{"compound": "Ti₃Ta₂Si₃", "space_group": "Ama2", "method": "DFT-PBEsol", "formation energy per atom [eV atom⁻¹]": -0.72}
{"compound": "(100)-oriented ordered PtGe₀.₅Si₀.₅ surface", "space_group": "Pmn2₁", "system": "7.3 Å film", "method": "DFT-PBE", "E_vac − EF [eV]": 4.70}
{"compound": "Na₂ReI₃Br₃", "system": "two-dimensional crystal", "method": "DFT-r2SCAN", "magnetic moment [μB per atom]": 0.33}
{"compound": "tetragonal silver iodide", "system": "two-dimensional crystal, 2 layers", "method": "PBE+D3(BJ)", "theoretical Eg^dir [eV]": 1.636, "measured": "bulk AgI (P63mc): band gap = 2.8 eV"}
{"compound": "ordered GaAs₀.₇₅P₀.₂₅", "space_group": "P4̄3m", "method": "GW (G₀W₀@PBE)", "theoretical band gap [eV]": 1.59, "measured": "GaAs0.75P0.25 (alloy, F-43m): band gap = 1.72 eV (film, photoluminescence)"}
{"compound": "K", "system": "(111) film, about 12 Å thick, with In for the outermost K", "method": "DFT-PBE", "E_vac − EF [eV]": 2.29}
{"compound": "(112̄0)-oriented Pb₂CGe surface", "space_group": "R3m", "system": "8.2 Å film", "method": "r²SCAN+SOC", "remark": "doubtful: it includes the strain energy of another functional's geometry", "surface formation energy [J m⁻²]": 0.88}
{"compound": "SnSiS₂Se₂", "space_group": "Pm", "system": "two-dimensional crystal, 2 layers", "method": "PBE+D3(BJ)", "remark": "doubtful", "VBM depth below vacuum [eV]": 5.45}
{"compound": "(112̄0)-oriented HfSiC₂ surface", "space_group": "P3m1", "system": "6.7 Å film", "method": "DFT-PBE", "mean distance to the closest neighbouring atom [Å]": 1.939, "slab thickness d between the centres of the outermost atoms [Å]": 5.398, "min. internuclear distance [Å]": 1.794}
{"compound": "(010)-oriented brookite titanium dioxide surface", "system": "13.9 Å film", "method": "SevenNet-0 (machine-learned potential)", "surface formation energy [J m⁻²]": 0.76, "measured": "TiO2 (brookite, Pbca): mean surface energy = 1 J/m² (calorimetry)"}
{"compound": "gamma-TiCu", "space_group": "P4/nmm", "method": "PW91", "V/N [Å3/atom]": 14.3, "measured": "volume = 14.22 Å³/atom (diffraction)"}
{"compound": "Be₄CuZn", "space_group": "F4̄3m", "system": "neutral Cu-on-Zn antisite (Cu_Zn), 48-atom cell", "method": "PBE+D3", "remark": "doubtful", "electronic density of states near the Fermi level (within about 0.4 eV) [states/eV per atom]": 0.152}
{"compound": "Li2Mo6P3Cl3", "space_group": "Pm", "system": "sheet, 1 layer", "method": "PBE+D3(BJ)", "remark": "doubtful", "cleavage energy [J m⁻²]": 0.43}
{"compound": "Li₃AgH₄F₈", "space_group": "R3̄m", "method": "vdW-DF2", "energy relative to the composition-weighted average of AgHF₂ and LiHF₂ in their R3̄m forms [meV per atom]": 31.92}
{"compound": "MgCuZn2O4", "space_group": "Pm", "method": "DFT (LDA)", "maximum spin magnetic moment on a single atom [μB]": 0.464}
{"compound": "InAlP2", "space_group": "Cm", "method": "DFT-PBE", "isotropic shear modulus μ (Hill approximation) [GPa]": 38.40, "Young's modulus (Voigt–Reuss–Hill average) [GPa]": 97.53, "VRH Poisson's ratio": 0.270, "Vickers hardness predicted by an empirical model [GPa]": 5.798, "isotropic aggregate VP [km/s]": 5.809, "transverse wave speed cT in a polycrystalline solid [km/s]": 3.261}